Computed values

PET-OMAD-S (machine-learned potential) gives SnSi9 (space group I-4) a bulk modulus of 81 GPa.

BLYP predicts that CuAlO2 (space group I-42d) has a density of states within about 0.4 eV of the Fermi level of 0.760 states/eV per atom.

DFT (PBEsol) gives beta-beryllia (biaxially strained by -1.2% in the (100) plane) (remark: without LO-TO splitting) a highest zone-center phonon of 984 cm⁻¹. In experiments on unstrained BeO (bromellite, P63mc), the highest zone-centre phonon is 1097 cm⁻¹ (Raman).

BEEF-vdW gives IrLa2Mg4Pd (space group Amm2) a computed band gap of 0.00 eV.

PET-OMat-S (machine-learned potential) predicts that silver difluoride (space group P21/c) (biaxially strained by +0.5% in the (001) plane) has an energy relative to the unstrained cell of 0.057 meV/atom and a mean in-plane stress, positive in tension of 0.115 GPa.

HSE06+D3(BJ) predicts that Hf3PtSe8 (space group P-3m1) (biaxially strained by -1.6% in the (0001) plane) has a lowest optical phonon at the zone centre (negative if imaginary) of 20.48 cm⁻¹.

HSE06 hybrid DFT predicts that Ta3W (space group Cmmm) (remark: without LO-TO splitting) has a highest zone-center phonon of 171 cm⁻¹.

optPBE-vdW predicts that AgCu8 (space group I4/mmm) has a volume of 12.8 Å³ per atom.

DFT (PBEsol) predicts that Cu2ZrSe3 (space group C2/m) has a computed band gap of 0.21 eV.

vdW-DF-cx predicts that SrCaNi2C2 (space group Fmmm) has a density of states within about 0.4 eV of the Fermi level of 0.454 states/eV per atom and an energy of mixing from CaNiC and SrNiC in the P42/mmc structure of 10.40 meV/atom.

HSE12 gives Ag2BC2 (space group I4/mmm) (on the lattice of Mg2BC2) (remark: without LO-TO splitting) a highest zone-center phonon of 1621 cm⁻¹.

DFT (PBEsol) predicts that BaHgSb2Sr (space group Cmc21) has a volume of 33.9 Å³ per atom.

DFT-LDA predicts that cubic double perovskite barium zinc tungstate has a volume of 12.8 Å³ per atom. In the lab, it shows a volume of 13.37 Å³/atom (diffraction).

r2SCAN meta-GGA gives Al2B4N3P3 (space group C222) (uniaxial [100] strain of +1.5%) an energy relative to the unstrained cell of 2.520 meV/atom and a uniaxial stress, positive in tension of 5.443 GPa.

HSE06 hybrid DFT predicts that IrPt10Rh (space group I4/mmm) has a volume of 14.9 Å³ per atom.

HSE06 hybrid DFT predicts that BrClK2 (space group P4/mmm) has a volume of 34.6 Å³ per atom.

DFT (PBEsol) predicts that AlKS2 (space group R-3m) has a computed band gap of 2.66 eV.

DFT (PBEsol) predicts that In3Ni2 (space group P-3m1) (biaxially strained by +1% in the (11-20) plane) has a volume of 17.5 Å³ per atom. In experiments on unstrained In3Ni2 (P-3m1), the volume is 17.65 Å³/atom (diffraction).

r²SCAN+SOC predicts that AlAs4GaIn2 (space group R3m) has a formation energy of -0.44 eV per atom.

r2SCAN meta-GGA predicts that NTiW (space group P2/m) has a mean distance from the Ti site to its 3 nearest neighbours of 2.069 Å.

optB88-vdW gives LiHgBiF6 (space group P3) a computed band gap of 3.08 eV.

PET-OMAD-S (machine-learned potential) gives PdSrTe (space group I41md) a volume of 26.5 Å³ per atom.

r2SCAN meta-GGA predicts that AlCa3N3 (space group P4/mmm) (uniaxial [001] strain of -1%) has a density of states within about 0.2 eV of the Fermi level of 0.249 states/eV per atom, an energy relative to the unstrained cell of 0.630 meV/atom and a uniaxial stress, positive in tension of -1.285 GPa.

HSE06 hybrid DFT gives SnHfSi2O8 (space group Cmmm) a computed smallest direct gap of 4.751 eV.